formula  space group  system  theory  result  observed
alpha-Zr  P63/mmc  -  EAM (force field)  volume 23.2 Å³ per atom  volume 23.28 Å³/atom (diffraction)
ScSbSe$_2$Te  -  2D form, two layers, parallel, Te over Se  MACE-MPA-0+D3(BJ) (machine-learned potential)  binding energy of the two layers 0.256 J/m²  -
cubic BaSrZnMoO$_6$  F-43m  1 + 1 superlattice  PET-OMAD-S+D3(BJ) (machine-learned potential)  bulk modulus 152 GPa  -
Bi2Te3  -  sheet, two layers, turned 180°, Te over Te  DFT (LDA)  ionization potential 5.29 eV  -
trigonal ordered Sc$_{0.5}$In$_{0.5}$N  P3m1  1 + 1 superlattice  DFT-r2SCAN  mean electron effective mass 0.22 electron masses  -
CdZnSe2  P63mc  -  DFT-PBE  formation energy -0.64 eV per atom  -
rhombohedral Zn$_2$C$_2$Co$_3$Ni$_3$  R-3m  1 + 1 superlattice  SevenNet-0 (machine-learned potential)  volume 10.6 Å³ per atom  -
tetragonal ordered Mg$_{0.5}$Cd$_{0.5}$Se  I-42d  -  revPBE  formation energy -0.96 eV per atom  -